GGA-PBE gives Ni4O3F2 (P-3m1) a magnetic moment of 0.0 μB/atom. In experiments on GeAs (C2/m), the band gap is 0.8 eV (monoclinic layered, single crystal, 77 K, scanning tunnelling spectroscopy). r²SCAN+D4 predicts that monoclinic GeAs (C2/m) has a theoretical band gap of 0.7 eV. r²SCAN+rVV10 predicts that Hg2AuTe2Cl (C2) has a formation energy of -0.3 eV/atom. r²SCAN+U gives tetragonal ZnCoCrO4 (P-4m2) a volume of 10 Å³/atom.